Simulation summary

LDA run on Na5AgF6 (P2/m), +2.4% uniaxial strain along [100] finished: conduction-band effective mass = 0.68 m₀
r²SCAN run on LiTaO3 (Pnma) finished: conduction-band effective mass = 1.08 m₀
RPBE run on monoclinic ZrSi2O6 (C2, monoclinic), under uniaxial strain of -2% in the [100] direction (remark: doubtful) finished: conduction-band effective mass = 3.88 m₀
LDA run on monoclinic CuScBr4 (C2/m, monoclinic) (remark: doubtful) finished: conduction-band effective mass = 1.01 m₀
PBE run on AgAlS2 (P3m1), +2% uniaxial strain along [1-100] finished: conduction-band effective mass = 0.38 m₀
mBJ run on monoclinic Mg3CdZn2S6 (Pm, monoclinic) finished: conduction-band effective mass = 0.30 m₀
PBEsol run on Pb2HfZrO6 (P4/mmm) (remark: doubtful) finished: conduction-band effective mass = 0.26 m₀
r2SCAN+rVV10 run on monoclinic SnGeS2 (Cc, monoclinic) finished: conduction-band effective mass = 0.24 m₀
r²SCAN run on Pb3ZrTi2O9 (Pm), +1.5% shear strain between [100] and [010] (remark: doubtful) finished: conduction-band effective mass = 1.10 m₀
PBE+D3(BJ) run on trigonal PbZnI4 (P3m1, trigonal), (0001) biaxial strain, ε = -2.4% finished: conduction-band effective mass = 0.42 m₀
r²SCAN run on orthorhombic Ba4Ti2PtO10 (Cmce, orthorhombic) finished: conduction-band effective mass = 1.61 m₀
r²SCAN run on NaCl-type RbI finished: conduction-band effective mass = 0.35 m₀; vs experimental value: electron mass 0.72 m_e (polaron mass, low temperature, cyclotron resonance)
GLLB-SC run on cubic Cs2LiBiBr6 (Fm-3m, cubic), +1% strain along [111], no Poisson relaxation (remark: doubtful) finished: conduction-band effective mass = 0.56 m₀
r²SCAN run on monoclinic K2S2O4ClF (Pm, monoclinic), under uniaxial strain of -3% in the [100] direction (remark: doubtful) finished: conduction-band effective mass = 0.42 m₀
LDA run on Cd3Sn5O8 (Imm2) (remark: doubtful: the gap is so narrow that the bands may be inverted) finished: conduction-band effective mass = 1.58 m₀
LDA run on ZrSn3S7Se (P3m1) (remark: doubtful: the gap is so narrow that the bands may be inverted) finished: conduction-band effective mass = 0.45 m₀
rev-vdW-DF2 run on CrAlO2Cl2 (Pmm2), +3% uniaxial strain along [010], other dimensions held finished: conduction-band effective mass = 1.19 m₀
PBEsol run on LuGaO3 (P63/mmc), +1.5% shear strain between [0001] and [11-20] finished: conduction-band effective mass = 0.29 m₀
rSCAN run on trigonal ScBiAl2O6 (P-3m1, trigonal) finished: conduction-band effective mass = 0.46 m₀
PBEsol run on cubic SrTiO3 (Pm-3m) finished: conduction-band effective mass = 0.54 m₀; vs experimental value: electron mass 1.5 mₑ (a cyclotron mass, at a low temperature, by quantum oscillations, on electron-doped single crystals)
PBEsol run on rhombohedral KLiNb2O6 (R32, rhombohedral) finished: conduction-band effective mass = 0.48 m₀
PBE+D3 run on thortveitite-type In2Ge2O7, external pressure of 6 GPa finished: conduction-band effective mass = 0.24 m₀
RPBE run on paraelectric LiNbO3 (R-3c, rhombohedral) finished: conduction-band effective mass = 0.60 m₀
PBEsol run on tetragonal Ba2AlTaO6 (P4/mmm, tetragonal), (100) biaxial strain, ε = +1% (remark: doubtful) finished: conduction-band effective mass = 0.42 m₀
AM05 run on monoclinic YGa2AlAs4 (Pm, monoclinic) (remark: doubtful: the gap is so narrow that the bands may be inverted) finished: conduction-band effective mass = 0.05 m₀
PBEsol run on rhombohedral SbFeO3 (R3c, rhombohedral) (remark: doubtful) finished: conduction-band effective mass = 6.67 m₀
PBEsol run on monoclinic Li4Cl3Br (C2/m, monoclinic) finished: conduction-band effective mass = 0.44 m₀
GLLB-SC run on B-Nb2O5 (C2/c), +2% uniaxial strain along [010] finished: conduction-band effective mass = 1.52 m₀; vs experimental value: unstrained Nb2O5 (phase not stated): electron mass 3 m_e (density-of-states)
PBEsol run on monoclinic K2SnGeBr6 (Pm, monoclinic) (remark: doubtful) finished: conduction-band effective mass = 0.36 m₀
PBEsol run on tetragonal Li2CaSrH6 (P4/mmm, tetragonal) (remark: doubtful) finished: conduction-band effective mass = 0.42 m₀
PBEsol run on trigonal MnZn4S5 (P3m1, trigonal), (11-20) biaxial strain, ε = -1.6% finished: conduction-band effective mass = 2.53 m₀
GLLB-SC run on cubic Sn3N4 (I-43d, cubic) finished: conduction-band effective mass = 0.12 m₀